Simulation summary

At the rigid-ion Morse (force field) level, cubic SrTiO3 (Pm-3m) (-2% uniaxial strain along [110]) shows a lowest optical phonon at the zone centre (negative if imaginary) of 166.1 cm⁻¹. At the PBEsol level, BAlP2 (No. 115) (applied [110]–[001] shear of +4.5%) shows a lowest optical phonon at the zone centre (negative if imaginary) of 177.6 cm⁻¹. According to r²SCAN, Cd3F2Br2Cl2 (Fmmm) has a lowest optical phonon at the zone centre (negative if imaginary) of -26.64 cm⁻¹ and a mean electronic relative permittivity of 2.859. At the PBEsol level, TiSiC2 (P-4m2) shows a lowest optical phonon at the zone centre (negative if imaginary) of 255.5 cm⁻¹. At the r²SCAN level, NbB2 (P6/mmm) (on the lattice of ZrB2) shows a lowest optical phonon at the zone centre (negative if imaginary) of 333.7 cm⁻¹. At the PET-MAD-S 1.6 (machine-learned potential) level, PbCdS2 (No. 166) (using the PbCdSe2 cell parameters) shows a lowest optical phonon at the zone centre (negative if imaginary) of -58.51 cm⁻¹. At the PET-OMat-S (machine-learned potential) level, In4PAs3 (No. 25) shows a lowest optical phonon at the zone centre (negative if imaginary) of 49.63 cm⁻¹. According to PBEsol, GaAlN2 (No. 156) has a lowest optical phonon at the zone centre (negative if imaginary) of 116.2 cm⁻¹, a mean electronic relative permittivity of 5.135, a long-wavelength refractive index (mean over directions) of 2.266 and a birefringence (extraordinary less ordinary index) of 0.037. Experimentally, Al0.5Ga0.5N (alloy, P63mc) has an electronic permittivity of 4.4 (film, in the basal plane, infrared ellipsometry). According to PET-MAD-S 1.6 (machine-learned potential), rhombohedral antimony (uniaxial strain ε = +1% along [11-20]) has a lowest optical phonon at the zone centre (negative if imaginary) of 117.5 cm⁻¹. At the PBEsol level, Ge3Si (No. 12) (biaxial ε_∥ = -1%, (001) plane) shows a lowest optical phonon at the zone centre (negative if imaginary) of 46.13 cm⁻¹. According to LDA, WMo3S8 (No. 187) has a lowest optical phonon at the zone centre (negative if imaginary) of 23.57 cm⁻¹. According to revPBE, calcium fluoride (CaF2) (No. 225) has a lowest optical phonon at the zone centre (negative if imaginary) of 208.9 cm⁻¹. According to rVV10, WMoSe4 (No. 187) has a lowest optical phonon at the zone centre (negative if imaginary) of 22.45 cm⁻¹. At the PBE level, NaLi2Bi3S6 (C2/m) (-1.5% biaxial strain in the (010) plane) shows a lowest optical phonon at the zone centre (negative if imaginary) of 48.29 cm⁻¹, a mean electronic relative permittivity of 9.219 and a long-wavelength refractive index (mean over directions) of 3.036. According to SevenNet-l3i5 (machine-learned potential), BaYAs (No. 139) has a lowest optical phonon at the zone centre (negative if imaginary) of -42.01 cm⁻¹. According to MACE-MPA-0 (machine-learned potential), PbSrRu2O6 (No. 38) has a lowest optical phonon at the zone centre (negative if imaginary) of 45.56 cm⁻¹.